First-principles data

With DFT (LDA), we obtain for L12 Ag3Au (Pm-3m) a ΔE_f of -0.05 eV atom⁻¹. With optB88-vdW, we obtain for Co6 Cu1 Fe5 Pt2 (P4mm) (remark: doubtful: it includes the strain energy of another functional's geometry) a ΔE_f of -0.01 eV atom⁻¹. With r2SCAN+rVV10, we obtain for B2 CoTi (Pm-3m) a ΔE_f of -0.43 eV atom⁻¹. Measurements on CoTi (Pm-3m) find a formation enthalpy of -82.6 kJ/mol (298 K, direct synthesis calorimetry). Calculations on Nb1 O4 Y1 (P21) with RPBE (remark: doubtful: it includes the strain energy of another functional's geometry) yield a ΔE_f of -2.91 eV atom⁻¹. With DFT-r2SCAN, we obtain for B6 Mn2 Ti1 (R-3m) (remark: doubtful: it includes the strain energy of another functional's geometry) a ΔE_f of -0.52 eV atom⁻¹. With DFT-PBE, we obtain for Ba1 Br1 Cu2 P1 (I4mm) a ΔE_f of -0.77 eV atom⁻¹. With MACE-MPA-0 (machine-learned potential), we obtain for As1 O3 Pb1 (Fm-3m) a ΔE_f of -1.16 eV atom⁻¹. Calculations on Li2MgPbGe2 (R3m) with PET-OMat-S (machine-learned potential) yield a ΔE_f of -0.16 eV atom⁻¹. Calculations on Ge2 O6 S1 Se1 (Pm) with SCAN yield a ΔE_f of -1.08 eV atom⁻¹. With DFT-PBE, we obtain for Al1 C2 Ta3 (P63/mmc) a ΔE_f of -0.63 eV atom⁻¹. With PBE+U, we obtain for Cr3 Ni1 O8 Zn1 (Cmc21) a ΔE_f of -1.83 eV atom⁻¹. Calculations on Al1 In1 N1 Sb1 (Cm) with PET-MAD-S 1.6 (machine-learned potential) (remark: doubtful: it relaxed to a cell whose proportions differ from the given one's by over 8%) yield a ΔE_f of 0.27 eV atom⁻¹. Calculations on Cs2Fe2As2O7 (Imm2) with PBE+U yield a ΔE_f of -1.83 eV atom⁻¹. With DFT-r2SCAN, we obtain for Cu1 O6 Si2 Sn1 (C2/c) a ΔE_f of -2.19 eV atom⁻¹. Calculations on SnCdSeTe (P4/mmm) with PET-OMAD-S (machine-learned potential) yield a ΔE_f of -0.33 eV atom⁻¹. With PBE+U, we obtain for F7 Mn1 Na2 V1 (Imma) a ΔE_f of -3.09 eV atom⁻¹. With DFT-r2SCAN, we obtain for Re2 S1 Se2 Te1 (P3m1) (remark: doubtful: it includes the strain energy of another functional's geometry) a ΔE_f of -0.07 eV atom⁻¹. Calculations on Ce3ZrO8 (P4/mmm) (started as P4/mmm) with DFT-PBEsol yield a ΔE_f of -3.52 eV atom⁻¹. Calculations on TiRuNiSi2 (I-4m2) with SCAN (remark: doubtful: it includes the strain energy of another functional's geometry) yield a ΔE_f of -0.62 eV atom⁻¹. Calculations on Cd2 Pb1 Te3 (Imm2) with DFT-PBE yield a ΔE_f of -0.32 eV atom⁻¹. With DFT-r2SCAN, we obtain for Bi1 Sb1 Se1 Te2 (Imm2) (remark: doubtful: it includes the strain energy of another functional's geometry) a ΔE_f of -0.01 eV atom⁻¹. Calculations on Ge2 Sb1 Sc1 Te5 (P3m1) with DFT (LDA) (remark: doubtful: it includes the strain energy of another functional's geometry) yield a ΔE_f of -0.39 eV atom⁻¹. With DFT-PBEsol, we obtain for Ni1 Ru1 (R-3m) a ΔE_f of 0.14 eV atom⁻¹. With DFT-PBEsol, we obtain for Ag5 Cd1 Sn2 (Pmm2) a ΔE_f of -0.04 eV atom⁻¹. With MACE-MPA-0 (machine-learned potential), we obtain for InSbSe4 (Cmmm) a ΔE_f of -0.07 eV atom⁻¹. Calculations on Se3 Te1 Ti2 (P3m1) with r2SCAN+rVV10 (remark: doubtful: it includes the strain energy of another functional's geometry) yield a ΔE_f of -1.04 eV atom⁻¹. With PBE+D3(BJ), we obtain for ReSTe (P-6m2) a ΔE_f of -0.06 eV atom⁻¹. With DFT-PBEsol, we obtain for Mn1 O4 W1 (Cmmm) a ΔE_f of -1.96 eV atom⁻¹. As measured, Mn1 O4 W1 (P2/c) has a formation enthalpy of -312.5 kcal/mol (298 K, combustion calorimetry). With DFT-PBEsol, we obtain for Ba1 O6 Sr1 Ti2 (P4/mmm) a ΔE_f of -3.25 eV atom⁻¹. With DFT-PBEsol, we obtain for Nb1 O8 V2 W1 (Imm2) a ΔE_f of -2.42 eV atom⁻¹. Calculations on ScInSe3 (Cm) with DFT-PBEsol yield a ΔE_f of -1.10 eV atom⁻¹. Calculations on Al1 Ga1 N1 Sb1 (Pmm2) with DFT (LDA) (remark: doubtful: it includes the strain energy of another functional's geometry) yield a ΔE_f of -0.27 eV atom⁻¹.